crystal; space group; system; expt.; functional; remark; average volume per atom [Å3/atom]
ordered Mg₀.₅Zn₀.₅O; P3m1; -1.2% isotropic strain within the (0001) plane; -; PET-OMat-S (machine-learned potential); -; 12.1
SrAl2ZrO6; I-42m; at 5 GPa; -; MACE-MPA-0 (machine-learned potential); -; 10.2
LuTiO₃Cl; C2/m; -1.6% isotropic strain within the (010) plane; -; DFT-PBE; -; 14.4
RuCo5Ni2Al18; Cm; -; -; DFT-PBE; -; 14.1
Pb2ZrTiO6; Amm2; -; -; SevenNet-l3i5 (machine-learned potential); -; 14.4
SiO2; P6422; -1.5% uniaxial strain along [1-100]; unstrained SiO2 (P6222): volume = 13.23 Å³/atom (diffraction); non-SCC DFTB (tight binding); -; 12.9
WAg; Pm-3m; -; -; r2SCAN+rVV10; -; 16.2
Hg2STe; P3m1; -; -; DFT-PBE; -; 32.2
TaVN₂; P-6; -; -; PET-OMAD-S (machine-learned potential); -; 10.3
NaRbNbSe₂; P3m1; -; -; DFT-PBE; -; 28.2
Ca₂N; R-3m; -; volume = 24.02 Å³/atom (298 K, diffraction); PBE+D3(BJ); -; 23.0
MnPtNi6; Fm-3m; +1.2% biaxial strain in the (111) plane; -; DFT-PBEsol; -; 11.5
Ca₃VSe₄; Pm-3m; -; -; DFT-r2SCAN; -; 24.4
Mg2Pt3O8; P63mc; -; -; DFT-PBEsol; -; 11.3
TmNi₄P₂; P4₂/mnm; -; -; DFT-PBE; -; 12.7
HfO₂; I4/m; -; HfO2 (P21/c): volume = 11.53 Å³/atom (diffraction); DFT-PBEsol; -; 13.9
ordered Zr₀.₅Ti₀.₅O₂; Pmn2₁; uniaxial [100] strain of +1%; -; rigid-ion Morse (force field); -; 19.4
ordered Ta₀.₄Nb₀.₆As; C2/m; external pressure of 12 GPa; -; DFT-PBEsol; doubtful: the cells may differ in a second way, such as a distortion that only some of them made, so their differences needn't come from the stated change; 16.2
MgCd₂CoO₄; P3m1; -; -; DFT-r2SCAN; not the ground state; 14.0
Na₅Cd₂As₃; I4/mmm; -; -; DFT-PBEsol; -; 23.3
MoSeTe; P-6m2; -1.5% isotropic strain within the (0001) plane; -; r2SCAN+D3(BJ); -; 22.3
ordered PtGe₀.₅Si₀.₅; Pmma; +1% isotropic strain within the (001) plane; -; PET-OMAD-S (machine-learned potential); -; 15.3
Sn2SiGeS8; Pmmm; -; -; DFT-PBEsol; -; 21.0
GeSi4C5; R3m; -; -; rev-vdW-DF2; -; 10.8
CuBSi; P63/mmc; -; -; DFT (LDA); -; 11.4
LiRhGa2; Fm-3m; -; volume = 13.55 Å³/atom (diffraction); PET-MAD-S 1.6 (machine-learned potential); -; 13.6
Ca₂ZnN₂; I4/mmm; -; volume = 16.26 Å³/atom (diffraction); DFT-PBE; -; 16.3
ordered AlP₀.₂₅As₀.₇₅; Pmm2; +0.75% isotropic strain within the (001) plane; -; DFT-PBEsol; -; 22.5
Mn₆IrNiN₂; P4/mmm; external pressure of 2.5 GPa; -; DFT-PBE; -; 10.4
hcp Cu; P6₃/mmc; -; Cu (Fm-3m): volume = 11.49 Å³/atom (180 K, diffraction); EAM (force field); -; 11.8
AlBNAs; P-6m2; +0.5% isotropic strain within the (0001) plane; -; DFT (LDA); -; 15.2
Ba₃Ti₂ZrO₉; Cmmm; -0.8% isotropic strain within the (001) plane; -; rigid-ion Morse (force field); -; 13.3